DFT results

NbTaO<sub>5</sub> (space group #31), uniaxial strain ∥ [001]: +1.5% by DFT-PBEsol → energy relative to the unstrained cell 2.059 meV/atom, uniaxial stress, positive in tension 3.284 GPa
orthorhombic ZnCu<sub>2</sub>GeS<sub>4</sub> by WC → calculated smallest direct gap 0.523 eV [experiment: smallest direct gap 2.38 eV (300 K, electrolyte electroreflectance)]
Zr<sub>2</sub>NCl (space group #187), -1.2% equibiaxial strain in (0001) by DFT-PBE → lattice constant a 3.112 Å, lattice constant c 7.119 Å, density 6.450 g/cm³, mean distance to the nearest neighbour 2.430 Å, shortest distance from Zr to its first shell of neighbours 2.322 Å, longest distance from Zr to its first shell of neighbours 2.322 Å
fluorite-type CuAl2 (space group Fm-3m) by DFT-PBE → density of states within about 0.2 eV of the Fermi level 0.281 states/eV per atom, mean Fermi velocity 11.44 10⁵ m/s, shear modulus (Hill average) 53.67 GPa, Young's modulus (Hill average) 135.4 GPa, elastic constant C11 153.4 GPa, elastic constant C12 65.30 GPa [experiment: CuAl2 (I4/mcm): shear modulus 41.4 GPa (4.2 K, ultrasonic pulse-echo); CuAl2 (theta phase, I4/mcm): Young's modulus 109.9 GPa (4.2 K, pulse-echo-overlap ultrasound)]
CoRu (space group #221) by DFT-PBE (remark: doubtful: it includes the strain energy of another functional's geometry) → energy relative to the Cmmm structure -33.46 meV/atom
3C-SiC, uniaxial strain ∥ [110]: +1.5% by DFT-HSE06 → calculated band gap 2.20 eV [experiment: unstrained SiC (3C, F-43m): band gap 2.36 eV (298 K)]
LuTaO4 (space group P-4m2), at 12 GPa by DFT-PBEsol (remark: without LO-TO splitting) → highest zone-center phonon 719 cm-1
cubic TaNaO<sub>3</sub> (space group #221), +3% uniaxial deformation along [001], cell otherwise fixed by SevenNet-0+D3(BJ) (machine-learned potential) (remark: without LO-TO splitting) → highest zone-center phonon 554 cm-1
ordered Ta<sub>0.5</sub>Nb<sub>0.5</sub>C (space group #174), -3% equibiaxial strain in (10-10) by DFT-PBEsol → density of states within about 0.4 eV of the Fermi level 0.573 states/eV per atom, energy relative to the unstrained cell 21.06 meV/atom, mean in-plane stress, positive in tension -8.757 GPa
RuWN (space group #119) by AM05 → density of states within about 0.2 eV of the Fermi level 0.744 states/eV per atom
ordered Sc<sub>0.5</sub>In<sub>0.5</sub>N (space group #156), +1.5% equibiaxial strain in (0001) by WC → calculated smallest direct gap 1.390 eV
Ta<sub>2</sub>O<sub>5</sub> (space group #65), applied [010]–[100] shear of +4.5% by DFT (LDA) (remark: doubtful) → electron effective mass 0.48 m_e
Ni<sub>9</sub>Pt<sub>2</sub>Fe (space group #123), +3% equibiaxial strain in (110) by LDA (VWN) → density of states within about 0.4 eV of the Fermi level 1.354 states/eV per atom, spin polarisation near the Fermi level -49.27 %, largest spin moment on one atom 2.832 μB
Ti<sub>8</sub>C<sub>5</sub> (space group #166), uniaxial strain ∥ [0001]: +1.5% by GFN1-xTB (tight binding) → energy relative to the unstrained cell 2.127 meV/atom, uniaxial stress, positive in tension 3.727 GPa
LaIn2N3 (space group P-3m1) by DFT-PBE → bulk modulus 136 GPa
Ga<sub>2</sub>InScO<sub>6</sub> (space group #164) by revTPSS → hole mass (harmonic mean over directions) 2.288 m_e